Calculated properties

Hf₃S₃Se₂Te (space group Cm)
functional: PET-OMat-S (machine-learned potential)
remark: doubtful: it includes the strain energy of another functional's geometry
energy of formation: -1.18 eV/atom

ScMn₂ (space group Fd-3m)
functional: DFT-PBEsol
volume: 13.4 Å³/atom

CaPdBN (space group P4/nmm), (110) plane strained biaxially by +3%
functional: hybrid DFT (HSE06)
volume: 14.2 Å³/atom

Ag₃TlTiS₄ (space group P-43m)
functional: DFT-PBEsol
energy of formation: -0.56 eV/atom

W₂ReTe₄Se₂ (space group P3m1)
functional: MS-PBEl
remark: doubtful
spin polarisation near the Fermi level: 2.99 %
largest spin moment on one atom: 0.165 μB

C₁₀H₁₄O₄Pt (space group P-1), (001) plane strained biaxially by +0.5%
functional: rVV10
energy relative to the unstrained cell: 0.036 meV/atom
mean in-plane stress, positive in tension: 0.118 GPa

silver thiophosphate (space group I-42m)
functional: DFT (r2SCAN)
calculated smallest direct gap: 1.731 eV
experiment: Ag3PS4 (Pmn21): band gap = 2.43 eV (powder, diffuse reflectance)

Co3FePdNi3 (space group P4mm)
functional: DFT (r2SCAN)
density of states within about 0.2 eV of the Fermi level: 0.740 states/eV per atom
spin polarisation near the Fermi level: -63.64 %
largest spin moment on one atom: 2.958 μB

Cd₂Y₃ (space group P4/mmm), at 6 GPa
functional: DFT-PBEsol
density of states within about 0.2 eV of the Fermi level: 1.278 states/eV per atom

C₁₃H₁₂N₂O₂ (space group P-1), (001) plane strained biaxially by +0.8%
functional: r2SCAN+D3(BJ)
hole mass (harmonic mean over directions): 4.347 m_e
energy relative to the unstrained cell: 0.020 meV/atom
mean in-plane stress, positive in tension: 0.086 GPa

HfAu5Zn4 (space group P4/mmm)
functional: DFT (r2SCAN)
density of states within about 0.2 eV of the Fermi level: 0.365 states/eV per atom

Cs₃K₂AuP₂ (space group R-3m)
functional: PET-OMat-S (machine-learned potential)
remark: without LO-TO splitting
top optical phonon: 280 cm-1

HfGe₂Si₃N₈ (space group Pm)
functional: MACE-MPA-0 (machine-learned potential)
lowest optical phonon at the zone centre (negative if imaginary): 84.20 cm⁻¹

LaAlB₂O₆ (space group R-3)
functional: HSE06+BSE
remark: doubtful
binding energy of the lowest direct exciton: 1.415 eV
energy of the lowest bright exciton: 6.328 eV
refractive index at 589 nm with excitons: 1.812

BaCdNH (space group P6₃mc)
functional: DFT (r2SCAN)
hole mass (harmonic mean over directions): 1.203 m_e
median energy of the optical transitions: 4.511 eV

vanadium arsenide (space group I4₁md)
functional: DFT-PBEsol
energy of formation: -0.54 eV/atom

K₂HgCl₄ (space group C2/m)
functional: DFT-PBEsol
elastic Debye temperature: 168.7 K

MnGe₃SSe₃ (space group Cm)
functional: TPSSh
remark: not the ground state
net moment: 0.62 μB/atom

zinc-blende iron mononitride (space group F-43m)
functional: PBEsol+DMFT
largest lasting moment of a d shell in the paramagnet: 0.270 μB
largest instantaneous moment of a d shell: 1.808 μB
mass enhancement of the quasiparticles: 1.393

Au₂GaSn₂ (space group Cmc2₁), +2.4% uniaxial deformation along [010], cell otherwise fixed
functional: HSE12s
density of states within about 0.2 eV of the Fermi level: 0.224 states/eV per atom
energy relative to the unstrained cell: 4.752 meV/atom
uniaxial stress, positive in tension: 2.587 GPa

BAlPSb (space group Pmm2)
functional: hybrid DFT (HSE06)
remark: doubtful: it includes the strain energy of another functional's geometry
energy relative to the P-4m2 order: 40.75 meV/atom

ordered Ga₀.₈Al₀.₂As (space group I-4), (001) plane strained biaxially by +1.5%
functional: GW (G0W0 from PBE)
calculated smallest direct gap: 1.303 eV
experiment: Ga0.8Al0.2As (alloy, F-43m): band gap = 1.7 eV (film, host layers of quantum well solar cell)

ordered PbZnS₀.₅Se₁.₅ (space group Cm)
functional: MACE-MPA-0 (machine-learned potential)
remark: without LO-TO splitting
top optical phonon: 234 cm-1

SrAg₂SnS₄ (space group I222), uniaxial strain ε = -2.4% along [010]
functional: PET-OMAD-S+D3(BJ) (machine-learned potential)
energy relative to the unstrained cell: 1.516 meV/atom
uniaxial stress, positive in tension: -0.932 GPa

Mn₄CuC₂As (space group P-6m2)
functional: r2SCAN+rVV10
volume: 11.1 Å³/atom

Co₄Cu₃Pd (space group P-6m2)
functional: rSCAN
density of states within about 0.2 eV of the Fermi level: 0.724 states/eV per atom
spin polarisation near the Fermi level: -61.76 %
largest spin moment on one atom: 1.908 μB

Al₁₃P₂ (space group R-3m)
functional: hybrid DFT (HSE06)
remark: doubtful: it includes the strain energy of another functional's geometry
energy of formation: 0.12 eV/atom

BaSrAgAs (space group F-43m)
functional: PET-MAD-S 1.6 (machine-learned potential)
energy of formation: -0.84 eV/atom

In4AlPAs4 (space group Cm), -1% biaxial strain in the (001) plane
functional: DFT (r2SCAN)
energy relative to the unstrained cell: 1.830 meV/atom
mean in-plane stress, positive in tension: -1.090 GPa

carbonyl sulfide (space group R3m), at 3 GPa
functional: HSE06+D3
volume: 17.4 Å³/atom

ScBiSe₃ (space group P2₁/m)
functional: DFT-PBEsol
volume: 27.1 Å³/atom

ordered YSc₀.₅Al₀.₅N₂ (space group C2/m)
functional: hybrid DFT (HSE06)
calculated band gap: 1.29 eV